When A15 Ta3Ge (Pm-3n) is calculated with r2SCAN, the theoretical density is 14.95 g cm⁻³, the average nearest-neighbor distance is 2.652 angstrom, the lattice parameter a is 5.152 angstrom and the average distance from Ta to its 14 nearest neighbors is 2.994 angstrom. Experimentally, Ta3Ge (Fe3P type, I-4) has a density of 14.83 g/cm³ (X-ray density, X-ray powder diffraction).
We ran r2SCAN on LaAuAlGa2 (Imm2) and found that its theoretical density is 8.126 g cm⁻³, its average nearest-neighbor distance is 2.683 angstrom, its lattice parameter a is 4.324 angstrom, its lattice constant b is 4.362 angstrom, its lattice parameter c is 10.88 angstrom and its average distance from Al to its 4 nearest neighbors is 2.614 angstrom.
When TiCoNiAl2 (Pc) (2:2 superlattice) is calculated with PBEsol, the theoretical density is 5.564 g cm⁻³, the average nearest-neighbor distance is 2.457 angstrom, the lattice parameter a is 10.17 angstrom, the lattice constant b is 5.492 angstrom, the lattice parameter c is 4.749 angstrom and the β (conventional cell) is 98.90 degrees.
We ran r2SCAN+rVV10 on AlGaB2N3Sb (R3m) (2:2 superlattice) and found that its theoretical density is 5.104 g cm⁻³, its average nearest-neighbor distance is 1.789 angstrom, its lattice parameter a is 2.851 angstrom, its lattice parameter c is 78.20 angstrom, its mean Ga NN distance is 1.928 angstrom and its mean Al NN distance is 1.855 angstrom.
When FeNiCo6Al4 (Pmmm) (1:1 superlattice) is calculated with PBEsol, the theoretical density is 7.187 g cm⁻³, the average nearest-neighbor distance is 2.422 angstrom, the lattice parameter a is 2.833 angstrom, the lattice constant b is 5.607 angstrom, the lattice parameter c is 8.380 angstrom and the average distance from Fe to its 8 nearest neighbors is 2.395 angstrom.
We ran PBEsol on ordered Fe3Al0.5Ga0.5 (Pmmm) (3:3 superlattice) and found that its theoretical density is 7.893 g cm⁻³, its average nearest-neighbor distance is 2.448 angstrom, its lattice parameter a is 4.004 angstrom, its lattice constant b is 5.664 angstrom, its lattice parameter c is 12.02 angstrom and its average distance from Ga to its 8 nearest neighbors is 2.453 angstrom.
When ordered Hf0.5Zr0.5I2Cl (Pm) (2:2 superlattice) is calculated with r2SCAN+D3(BJ), the theoretical density is 4.949 g cm⁻³, the average nearest-neighbor distance is 2.707 angstrom, the lattice parameter a is 7.173 angstrom, the lattice constant b is 12.64 angstrom, the lattice parameter c is 7.181 angstrom and the β (conventional cell) is 119.1 degrees.
We ran r2SCAN on LuScNAs (P2/m) (1:1 superlattice) and found that its theoretical density is 7.711 g cm⁻³, its average nearest-neighbor distance is 2.470 angstrom, its lattice parameter a is 6.150 angstrom, its lattice constant b is 3.545 angstrom, its lattice parameter c is 6.435 angstrom and its β (conventional cell) is 108.5 degrees.
When Nb2Ru4TiAl (P4/mmm) (1:1 superlattice) is calculated with r2SCAN, the theoretical density is 9.300 g cm⁻³, the average nearest-neighbor distance is 2.679 angstrom, the lattice parameter a is 4.374 angstrom, the lattice parameter c is 6.207 angstrom, the average distance from Al to its 8 nearest neighbors is 2.677 angstrom and the average distance from Ti to its 8 nearest neighbors is 2.686 angstrom.
We ran r2SCAN on Ag4PtAu (P-3m1) (1 + 1 superlattice) and found that its theoretical density is 13.53 g cm⁻³, its average nearest-neighbor distance is 2.862 angstrom, its lattice parameter a is 2.866 angstrom, its lattice parameter c is 14.20 angstrom, its average distance from Au to its 12 nearest neighbors is 2.895 angstrom and its average distance from Pt to its 12 nearest neighbors is 2.862 angstrom.
We ran r2SCAN on ZrTiIr4Cu2 (P4/mmm) (2 + 2 superlattice) and found that its theoretical density is 14.90 g cm⁻³, its average nearest-neighbor distance is 2.680 angstrom, its lattice parameter a is 3.968 angstrom, its lattice parameter c is 14.65 angstrom, its average distance from Zr to its 12 nearest neighbors is 2.772 angstrom and its average distance from Ti to its 12 nearest neighbors is 2.699 angstrom.
When Ir4GaSn2Pb (P-6m2) (1:1 superlattice) is calculated with r2SCAN, the theoretical density is 13.90 g cm⁻³, the average nearest-neighbor distance is 2.663 angstrom, the lattice parameter a is 3.951 angstrom, the lattice parameter c is 11.33 angstrom, the average distance from Pb to its 6 nearest neighbors is 2.737 angstrom and the average distance from Ga to its 6 nearest neighbors is 2.622 angstrom.
When Y6AsPTe4 (P2_1/m) (2:2 superlattice) is calculated with r2SCAN, the theoretical density is 5.800 g cm⁻³, the average nearest-neighbor distance is 2.940 angstrom, the lattice parameter a is 10.67 angstrom, the lattice constant b is 4.218 angstrom, the lattice parameter c is 14.63 angstrom and the β (conventional cell) is 90.03 degrees.
When BaSrCu6Si2 (P-4m2) (1 + 1 superlattice) is calculated with r2SCAN, the theoretical density is 5.995 g cm⁻³, the average nearest-neighbor distance is 2.559 angstrom, the lattice parameter a is 6.138 angstrom, the lattice parameter c is 4.870 angstrom, the average distance from Ba to its 16 nearest neighbors is 3.387 angstrom and the average distance from Sr to its 16 nearest neighbors is 3.194 angstrom.
When ordered CoVSe1.5S1.5 (Pm) (1:1 superlattice) is calculated with r2SCAN, the theoretical density is 5.621 g cm⁻³, the average nearest-neighbor distance is 2.298 angstrom, the lattice parameter a is 6.137 angstrom, the lattice constant b is 3.361 angstrom, the lattice parameter c is 8.265 angstrom and the β (conventional cell) is 106.6 degrees.
We ran r2SCAN on Cu2PdAuSn2 (I4mm) (1:1 superlattice) and found that its theoretical density is 10.68 g cm⁻³, its average nearest-neighbor distance is 2.665 angstrom, its lattice parameter a is 3.978 angstrom, its lattice parameter c is 13.13 angstrom, its average distance from Au to its 9 nearest neighbors is 2.748 angstrom and its average distance from Pd to its 9 nearest neighbors is 2.722 angstrom.
When CrB-type YGe (Cmcm) is calculated with r2SCAN, the theoretical density is 5.906 g cm⁻³, the average nearest-neighbor distance is 2.829 angstrom, the lattice parameter a is 4.278 angstrom, the lattice constant b is 10.73 angstrom, the lattice parameter c is 3.958 angstrom and the average distance from Ge to its 2 nearest neighbors is 2.687 angstrom. As measured, it has a = 4.262, b = 10.694, c = 3.941 Å (powder, diffraction, on the paper's own axes).
We ran r2SCAN on AgAuSnO2 (C2/c) and found that its theoretical density is 8.938 g cm⁻³, its average nearest-neighbor distance is 2.097 angstrom, its lattice parameter a is 8.260 angstrom, its lattice constant b is 9.131 angstrom, its lattice parameter c is 5.871 angstrom and its β (conventional cell) is 130.1 degrees.
When Nb4Co4InGa (P4/m) (1 + 1 superlattice) is calculated with r2SCAN, the theoretical density is 8.960 g cm⁻³, the average nearest-neighbor distance is 2.537 angstrom, the lattice parameter a is 6.907 angstrom, the lattice parameter c is 3.076 angstrom, the average distance from In to its 14 nearest neighbors is 2.987 angstrom and the average distance from Ga to its 14 nearest neighbors is 2.860 angstrom.
When Nb2Fe (I4/mmm) is calculated with PBEsol, the theoretical density is 8.793 g cm⁻³, the average nearest-neighbor distance is 2.648 angstrom, the lattice parameter a is 3.103 angstrom, the lattice parameter c is 9.477 angstrom and the average distance from Nb to its 14 nearest neighbors is 2.894 angstrom.
When YPtGe2 (Cmcm) is calculated with r2SCAN, the theoretical density is 9.114 g cm⁻³, the average nearest-neighbor distance is 2.627 angstrom, the lattice parameter a is 4.086 angstrom, the lattice constant b is 17.57 angstrom, the lattice parameter c is 4.357 angstrom and the average distance from Ge to its 3 nearest neighbors is 2.490 angstrom.
When MnFePtNi3 (Pmmm) (2:2 superlattice) is calculated with PBEsol, the theoretical density is 11.27 g cm⁻³, the average nearest-neighbor distance is 2.492 angstrom, the lattice parameter a is 2.627 angstrom, the lattice constant b is 10.37 angstrom, the lattice parameter c is 10.43 angstrom and the average distance from Fe to its 12 nearest neighbors is 2.512 angstrom.
When AgAuCu2Co2Sn2 (Pmmm) (2:2 superlattice) is calculated with r2SCAN, the theoretical density is 10.58 g cm⁻³, the average nearest-neighbor distance is 2.695 angstrom, the lattice parameter a is 4.125 angstrom, the lattice constant b is 4.277 angstrom, the lattice parameter c is 14.00 angstrom and the average distance from Ag to its 12 nearest neighbors is 2.812 angstrom.
We ran r2SCAN+D3(BJ) on Ge2BiAsSe2 (P2_1/m) (2:2 superlattice) and found that its theoretical density is 5.976 g cm⁻³, its average nearest-neighbor distance is 2.464 angstrom, its lattice parameter a is 6.977 angstrom, its lattice constant b is 4.039 angstrom, its lattice parameter c is 11.58 angstrom and its β (conventional cell) is 91.99 degrees.
When Mo2B3 (Cmcm) is calculated with PBEsol, the theoretical density is 8.052 g cm⁻³, the average nearest-neighbor distance is 2.001 angstrom, the lattice parameter a is 3.178 angstrom, the lattice constant b is 19.04 angstrom, the lattice parameter c is 3.059 angstrom and the average distance from Mo to its 7 nearest neighbors is 2.340 angstrom.
We ran HSE06 on SnSeS (I2_12_12_1) (1:1 superlattice) and found that its theoretical density is 4.010 g cm⁻³, its average nearest-neighbor distance is 2.450 angstrom, its lattice parameter a is 6.044 angstrom, its lattice parameter c is 10.05 angstrom, its average distance from S to its 2 nearest neighbors is 2.410 angstrom and its average distance from Se to its 2 nearest neighbors is 2.531 angstrom.
When rock-salt CaO (Fm-3m) is calculated with r2SCAN, the theoretical density is 3.349 g cm⁻³, the average nearest-neighbor distance is 2.405 angstrom, the lattice parameter a is 4.809 angstrom and the average distance from Ca to its 6 nearest neighbors is 2.405 angstrom. Measurements on it find a density of 3.32 g/cm³ (theoretical density) and a = 4.8 Å (sodium chloride structure, 298 K).
We ran r2SCAN on VWB4 (Pmmm) (1 + 1 superlattice) and found that its theoretical density is 9.298 g cm⁻³, its average nearest-neighbor distance is 1.930 angstrom, its lattice parameter a is 3.029 angstrom, its lattice constant b is 3.125 angstrom, its lattice parameter c is 5.246 angstrom and its average distance from V to its 12 nearest neighbors is 2.333 angstrom.
When D019 Ti3Sn (P63/mmc) is calculated with r2SCAN, the theoretical density is 6.100 g cm⁻³, the average nearest-neighbor distance is 2.916 angstrom, the lattice parameter a is 5.890 angstrom, the lattice parameter c is 4.753 angstrom and the average distance from Sn to its 12 nearest neighbors is 2.939 angstrom. Experiment gives it a density of 6 g/cm³ and a = 5.916, c = 4.764 Å (D0_19, Ni3Sn type).
When LaYCd6 (P4/mmm) (1 + 1 superlattice) is calculated with PBEsol, the theoretical density is 8.154 g cm⁻³, the average nearest-neighbor distance is 3.080 angstrom, the lattice parameter a is 5.044 angstrom, the lattice parameter c is 7.223 angstrom, the average distance from Y to its 8 nearest neighbors is 3.057 angstrom and the average distance from La to its 8 nearest neighbors is 3.147 angstrom.
When TaNbWAl (P4mm) (3 + 3 superlattice) is calculated with r2SCAN, the theoretical density is 11.94 g cm⁻³, the average nearest-neighbor distance is 2.796 angstrom, the lattice parameter a is 3.335 angstrom, the lattice parameter c is 18.18 angstrom, the average distance from Ta to its 14 nearest neighbors is 2.985 angstrom and the average distance from Nb to its 14 nearest neighbors is 2.989 angstrom.
We ran r2SCAN+rVV10 on RbTlF2 (Amm2) (1 + 1 superlattice) and found that its theoretical density is 6.229 g cm⁻³, its average nearest-neighbor distance is 2.562 angstrom, its lattice parameter a is 3.989 angstrom, its lattice constant b is 3.698 angstrom, its lattice parameter c is 11.85 angstrom and its average distance from Tl to its 5 nearest neighbors is 2.661 angstrom.